According to GLLB-SC, smithsonite (ZnCO3) (biaxially strained by +0.5% in the (0001) plane) has a direction-averaged hole mass mh (harmonic mean) of 2.005 m_e.
At the PET-OMat-S (machine-learned potential) level, WFeZn2 (P4/mmm) (remark: without LO-TO splitting) shows a top zone-centre optical mode of 238 1/cm.
According to PET-OMat-S (machine-learned potential), beta-Co (-0.5% [110] uniaxial strain) has a volume of 10.8 Å^3/atom. In the lab, unstrained Co (Fm-3m) shows a volume of 11.13 Å³/atom (291 K, diffraction).
At the LDA level, rock-salt AgCl (Fm-3m) (+1% biaxial strain in the (001) plane, other dimensions held) shows a conduction-band effective mass of 0.25 m_e. Measurements on unstrained AgCl (Fm-3m) find an electron mass of 0.43 m_e (polaron).